Calculated properties

chalcopyrite CuBSe2 (space group I-42d) by MS-PBEl => hole effective mass (harmonic mean over directions) 0.447 m0
hexagonal CdAg3 intermetallic (space group P6_3/mmc) by WC => density of states within about 0.2 eV of the Fermi energy 0.259 states/eV per atom
triclinic C4H5N3O5 (space group P-1) by SOGGA (remark: doubtful) => hole effective mass (harmonic mean over directions) 3.608 m0
rhombohedral AgCu2Al4 intermetallic (space group R-3m), 6 GPa by EAM (force field) => average volume per atom 14.6 Å³ per atom
RhPdO2 (space group R-3m), -1.6% uniaxial strain along [0001] by MACE-MPA-0 (machine-learned potential) => E(ε) − E(0) 2.289 meV atom⁻¹, stress along the uniaxial loading direction (positive for tension) -3.655 GPa
indium monotelluride-I, +2.4% uniaxial deformation along [001] by SCAN => E_onset (α = 10 μm⁻¹) 1.810 eV, spectral reflectance at 589 nm 43.21 %, optical constant n at 589 nm 4.674, extinction coefficient at 589 nm 0.853, optical constant n at 193 nm 0.987, extinction coefficient at 193 nm 2.135
UIr (space group P21/c), +4.5% uniaxial strain along [010] by LDA => net magnetic moment μ 0.52 Bohr magnetons per atom; vs lab value: unstrained UIr (P21/c): saturation moment per atom 0.25 μB (2 K, magnetisation along the easy axis)
tetragonal pentaniobium trisilicide (space group I4/mcm), uniaxially strained by +3% along [100], zero transverse strain by PET-OMAD-S (machine-learned potential) => E(ε) − E(0) 13.98 meV atom⁻¹, stress along the uniaxial loading direction (positive for tension) 9.191 GPa
Cu4Si (space group I4/m), -1% uniaxial strain along [110] by PBEsol => density of states within about 0.2 eV of the Fermi energy 0.262 states/eV per atom, E(ε) − E(0) 0.566 meV atom⁻¹, stress along the uniaxial loading direction (positive for tension) -1.367 GPa
MnFe8Ni3 (space group Pmmm) by PBEsol => formation energy per atom 0.07 eV per atom
Sr4Mg4SnSb3 (space group Pm) by HLE17 => density of states within about 0.4 eV of the Fermi energy 0.449 states/eV per atom
monoclinic Bi4SSeTe4 (space group Cm) by LDA => effective mass of electrons 0.15 m0
tetragonal Al2PSb (space group I-42d) by GLLB-SC (remark: doubtful) => effective mass of electrons 0.33 m0
rhombohedral Co3Al2 intermetallic (space group R-3m), -0.8% uniaxial deformation along [0001] by MACE-MPA-0 (machine-learned potential) => E(ε) − E(0) 0.662 meV atom⁻¹, stress along the uniaxial loading direction (positive for tension) -2.090 GPa
monoclinic C6H2Br4 (space group P2_1/c) by PBEsol+D3(BJ) (remark: doubtful: it includes the strain energy of another functional's geometry) => formation energy per atom 0.00 eV per atom
trigonal Pb6SSe4Te (space group P3m1) by r²SCAN => average volume per atom 29.8 Å³ per atom